Simulation summary

According to HSE06, CuMg2GaS4 (I-42m) has a net spin moment of 0.00 μB/atom.
According to r²SCAN, Cd3Ti2O7 (Cmc21) has a net spin moment of 0.00 μB/atom.
At the r²SCAN level, Hf3FeCo8 (R3m) shows a shear modulus of elasticity of 78 GPa and a tensile modulus of 205 GPa.
At the Boltzmann equation in r2SCAN level, orthorhombic SrO$_{3}$ (Aea2) shows a fraction of the phonon thermal conductivity carried by interband tunneling at 300 K (r2SCAN BTE) of 11.37 %, a ratio of maximum to minimum directional lattice thermal conductivity at 300 K from the Boltzmann transport equation with the r2SCAN functional of 1.20, a lattice thermal conductivity along the least conductive direction at 300 K (BTE, r2SCAN) of 2.20 W/(m K), a mean ratio of phonon line width to phonon frequency at 300 K (DFT-BTE, r2SCAN) of 7.72 % and a r2SCAN direction-averaged lattice thermal conductivity κ$_{L}$ at 300 K of 2.4 W/(m K).
Measurements on CaAuBi (F-43m) find a volume of 26.80 Å³/atom (diffraction). At the r2SCAN+rVV10 level, CaAuBi (P63mc) shows an average volume per atom of 25.7 A^3/atom.
At the r²SCAN level, rhombohedral FeMo$_{4}$Ta$_{5}$ (R$\bar{3}$m) shows a calculated energy band gap of 0.00 eV.
At the HSE06 level, monoclinic OsInSr$_{2}$O$_{6}$ (P2$_{1}$/c) shows a calculated E$_{g}$^dir of 2.57 eV.
At the r²SCAN level, orthorhombic RhCa$_{3}$C$_{4}$ (Immm) shows a net spin moment of 0.00 μB/atom.
According to Eliashberg theory (on r2SCAN's linear response, with PBEsol's spin-orbit correction), HfNbB2 (Amm2) has a r2SCAN electronic specific heat coefficient γ, including any spin-orbit correction of 4.19 mJ/(mol K²), an anisotropic Eliashberg T$_{c}$ (r2SCAN, with any spin-orbit correction) of 0.1 K, an electron-phonon mass enhancement parameter λ of 0.33, a r2SCAN superconducting transition temperature from isotropic Eliashberg theory including any spin-orbit correction of 0.0 K, a r2SCAN λ⟨ω²⟩ with spin-orbit correction where applied of 670 meV² and a logarithmic average phonon frequency ω$_{log}$ of 32.9 meV.
At the the Boltzmann equation for a metal (r2SCAN, scaled by Ziman's formula, with PBEsol's spin-orbit correction) level, orthorhombic In$_{2}$AuCa (Cmcm) shows a phonon contribution to the resistivity at 77 K from Ziman's formula with the r2SCAN functional and any spin-orbit coupling (SOC) correction of 3.53 μΩ cm.
In experiments on Sc2O3 (Ia-3), the refractive index is 1.9943 (single crystal, at 589.3 nm, small-prism refractometry). According to HSE06, on the structure from r2SCAN, of the electrons alone, at long wavelengths, Sc2O3 (R-3c) has a HSE06 birefringence of 0.061 and an index of refraction calculated with HSE06 of 2.011.
According to r2SCANh, Ca3In2O6 (Pmc21) has an electronic contribution to the dielectric constant of 3.73, a lowest zone-center optical phonon frequency of 43 cm^-1 and a top of the phonon spectrum at Γ with the LO–TO correction applied of 633 cm^-1.